Compound; Space group; Case; Theory; Remark; Result; expt.
ordered GaSe₀.₅S₀.₅; P6̄m2, No. 187; -; GW (G₀W₀@PBE); -; calculated minimum direct band gap 2.014 eV; -
CoB; Pnma, No. 62; -; DFT-PBEsol; doubtful; electronic DOS in a window of about ±0.2 eV centered on the Fermi energy 0.203 states/eV per atom; -
CaO₂; I4/mmm, No. 139; -; DFT-PBE; -; CBM effective mass 1.82 m₀; -
Al₂GaP₃; P3m1, No. 156; -; GW (G₀W₀@PBE); -; calculated energy band gap 2.26 eV; -
Cr₃O₂Se; P6̄m2, No. 187; under an applied pressure of 5 GPa; PET-OMat-S (machine-learned potential); -; average volume per atom 15.4 Å³/atom; -
beta-PbF₂; -; -; PET-OMAD-S (machine-learned potential); -; lowest Γ-point phonon frequency excluding acoustic modes (imaginary reported as negative) 105.0 cm-1; -
ordered Ta₀.₃₇₅Nb₀.₆₂₅N; P3m1, No. 156; biaxial ε∥ = -2.4%, (0001) plane; DFT-PBEsol; -; "electronic DOS in a window of about ±0.4 eV centered on the Fermi energy 0.091 states/eV per atom; strain energy Es 32.44 meV per atom; ⟨σ∥⟩ (tension positive) -20.87 GPa"; -
cubic CsPbBr3; Pm-3m; at 3 GPa; HSE06+D3(BJ); -; calculated minimum direct band gap 1.469 eV; -
beta-NaS; P6₃/mmc, No. 194; -; DFT-PBEsol; -; calculated energy band gap 1.23 eV; -
Al₃Cu₂; P3̄m1, No. 164; -; DFT-PBEsol; -; formation energy from the elements -0.17 eV per atom; -
W₂Ti; Fmmm, No. 69; -; LDA (VWN); -; "electronic DOS in a window of about ±0.2 eV centered on the Fermi energy 0.987 states/eV per atom; average band velocity magnitude at EF 4.642 10⁵ m/s"; -
NiCo2S4; Fd-3m; -; DFT-r2SCAN; -; average volume per atom 14.3 Å³/atom; -
Y₂O₂Se; I4/mmm, No. 139; -; PW91; doubtful: it includes the strain energy of another functional's geometry; formation energy from the elements -3.15 eV per atom; -
6H-SiC; P63mc; -1.5% uniaxial strain along [0001]; r2SCAN+D3(BJ); -; hole eff. mass (directional harmonic avg.) 0.494 m₀; unstrained SiC (6H, P63mc): hole mass = 1 m_e (single overall value)
rocksalt AlN; -; biaxial ε∥ = -2%, (111) plane; GW (G₀W₀@PBE); -; calculated minimum direct band gap 7.625 eV; AlN (F-43m): smallest direct gap = 5.93 eV (film, spectroscopic ellipsometry)
ordered LuTa₀.₅Nb₀.₅O₄; P2, No. 3; -; MACE-MPA-0 (machine-learned potential); -; average volume per atom 12.1 Å³/atom; -